[HSE06] full-Heusler FeCo2Si: density of states within about 0.4 eV of the Fermi energy = 0.111 states/eV per atom, spin polarization near E_F = 99.94 %, maximum site-projected spin moment = 3.217 μ_B [experiment: ordered moment 2.6 μB (L2_1 full Heusler, for Fe, 300 K, XMCD at L2)]
[PET-MAD-S 1.6 (machine-learned potential)] monoclinic Pd3Ag5Pt2Nb2 (Cm, no. 8): G_VRH = 41.74 GPa, aggregate Young's modulus Y (VRH) = 113.5 GPa, largest normal-mode wavenumber at the simulation cell's Brillouin-zone center = 198.0 cm-1, formation energy referenced to the Cmmm phases of NbPtPd4 and NbPtAg4 = -9.560 meV per atom, ν_VRH = 0.359, polycrystalline longitudinal sound velocity = 3.956 km s⁻¹
[PET-OMat-S (machine-learned potential)] Pd3Se2 (R32): atomic volume = 19 Å^3/atom
[HSE06] chalcopyrite zinc tin phosphide, W_{Sn} defect, on 1 of 8 sublattice sites (remark: doubtful: it includes the strain energy of another functional's geometry): substitution energy E_sub = 2.0 eV
[PET-OMat-S (machine-learned potential)] Ta4FePt (P4/mcc), (101) surface, 5.9 Å film: surface energy γ = 2.5 J/m²
[r2SCAN] monoclinic Ni5Ti5Ge6 (Pm, no. 6), Ti_{Ni}⁰ defect (site 4 of 4), 32-atom simulation cell: density of states within about 0.4 eV of the Fermi energy = 0.685 states/eV per atom
[r²SCAN+rVV10] orthorhombic GaRhYCa (Amm2, no. 38), Pb_{Ga} defect, 25% Pb substitution: density of states within about 0.4 eV of the Fermi energy = 0.666 states/eV per atom
[optB88-vdW] hexagonal Ga2IrBa (P6_3/mmc, no. 194), Ir_{i}⁰ defect, relative to the pure elements, supercell of 32 atoms (remark: doubtful: it includes the strain energy of another functional's geometry): defect formation enthalpy ΔH_f = 1.4 eV
[HSE06] hexagonal perovskite RbCoCl3 (P63/mmc) (remark: doubtful: the cells may be in different spin or electronic states, so their differences needn't come from the stated change): calculated E_gap = 3.2 eV
[MACE-MPA-0 (machine-learned potential)] monoclinic SnInPd3Ni3 (Pm, no. 6): formation enthalpy = -0.3 eV/atom
[MS-B86bl] hexagonal GaAlFeTa6 (P-6, no. 174) (remark: doubtful: the cell and its end members may not have kept one structure): formation energy referenced to the P-62m phases of Ta6FeAl2 and Ta6FeGa2 = 0.465 meV per atom
[r2SCAN] hexagonal yttria (P-3m1, no. 164), As_{O} defect (4-fold site), 3.7% As substitution: unit-cell edge length a = 3.739 angstrom, cell length c = 5.872 angstrom, doped-site bond distance d_avg, averaged over the 4 nearest neighbours = 2.668 angstrom, relative change in mean atomic volume = 5.061 %
[HSE06] triclinic Pd2CoGe7Sb (P1, no. 1): density of states within about 0.4 eV of the Fermi energy = 0.275 states/eV per atom
[HSE12s] tetragonal Cs5HF4(110) surface (I4/m, no. 87), 6.7 Å slab: calculated minimum direct band gap = 3.793 eV
[BEEF-vdW] orthorhombic Sn4Cu (Ccce, no. 68): density of states within about 0.4 eV of the Fermi energy = 0.443 states/eV per atom
[r²SCAN+rVV10] tetragonal Ni3Pd5 (P4/mmm, no. 123), Co_{Ni} defect (site 2 of 2), 16.7% Co substitution: density of states within about 0.4 eV of the Fermi energy = 1.014 states/eV per atom, spin polarization near E_F = -69.80 %, total spin moment m_s of the cell = 10.02 μ_B, maximum site-projected spin moment = 2.288 μ_B
[r2SCAN] monoclinic NbBaP2O8 (C2/m, no. 12): unit-cell edge length a = 8.419 angstrom, lattice parameter b = 5.322 angstrom, cell length c = 7.857 angstrom
[r²SCAN+rVV10] orthorhombic copper germanate (Pmma, no. 51), Pt_{Ge} defect, on 1 of 8 sublattice sites (remark: not the ground state): substitution energy E_sub = 6.8 eV
[r2SCAN] tetragonal Rh2CaSi2 (I4/mmm, no. 139), Ga_{Si} defect, on 1 of 10 sublattice sites: unit-cell edge length a = 4.089 angstrom, cell length c = 10.02 angstrom, doped-site bond distance d_avg, averaged over the 5 nearest neighbours = 2.494 angstrom, relative change in mean atomic volume = 0.980 %
[r2SCAN] monoclinic Zr4BN2 (P2_1/m, no. 11), V_{N}⁰ defect, 28-atom simulation cell: density of states within about 0.4 eV of the Fermi energy = 0.437 states/eV per atom
[r²SCAN+D3(BJ)] monoclinic ZnCd7Se5Te3 (Pm, no. 6), Te_{i}⁰ defect, relative to the pure elements, supercell of 32 atoms: defect formation enthalpy ΔH_f = 2.0 eV
[r2SCAN] polar orthorhombic zirconium dioxide, Sb_{Zr} defect, on 1 of 16 sublattice sites: total spin moment m_s of the cell = 1 μ_B, maximum site-projected spin moment = 0.192 μ_B
[HSE06] orthorhombic magnesium orthostannate (Mg2SnO4) (Cmc2_1, no. 36): formation enthalpy = -2.3 eV/atom
[r²SCAN+rVV10] trigonal In6Cu3Co(11-20) surface (P3m1, no. 156), 4.5 Å slab (remark: doubtful: it includes the strain energy of another functional's geometry): surface energy γ = 1.0 J/m²
[r2SCAN] monoclinic ZnCd5S6 (Pm, no. 6), Cd_{i}⁰ defect, 24-atom simulation cell: maximum host-atom displacement = 0.354 angstrom
[HSE06] In2Al4As3Sb3 (P3m1): calculated largest energy gap near the Fermi level = 0.420 eV, calculated highest occupied to lowest unoccupied eigenvalue gap = 0.420 eV
[MS-PBEl] ZrIrCoZn (F-43m), (110) surface, 6.5 Å film: WF = 4.2 eV
[LDA] tetragonal ZrSc2YSb2(100) surface (I4mm, no. 107), 8.3 Å slab (remark: doubtful: it includes the strain energy of another functional's geometry): surface energy γ = 1.4 J/m²
[vdW-DF-cx+SOC] cubic Pt3Co (Pm-3m, no. 221): density of states within about 0.2 eV of the Fermi energy = 1.463 states/eV per atom, maximum site-projected spin moment = 1.877 μ_B, maximum magnitude of the site-projected orbital moment = 0.065 μ_B [experiment: ordered moment 1.64 μB (L1_2 ordered, for Co, bulk, chemically ordered, polarized neutron scattering)]
[PET-OMat-S (machine-learned potential)] rhombohedral Al7Au2Sr3 (R-3m, no. 166): bulk modulus B_0 = 57 GPa
[PBEsol] triclinic In2Pd8La (P-1, no. 2), Au_{Pd} defect (site 4 of 4), on 1 of 24 sublattice sites: substitution energy E_sub = 0.1 eV
[AM05] tetragonal NiPt4Co3(100) surface (I4/mmm, no. 139), 9.4 Å slab: WF = 4.9 eV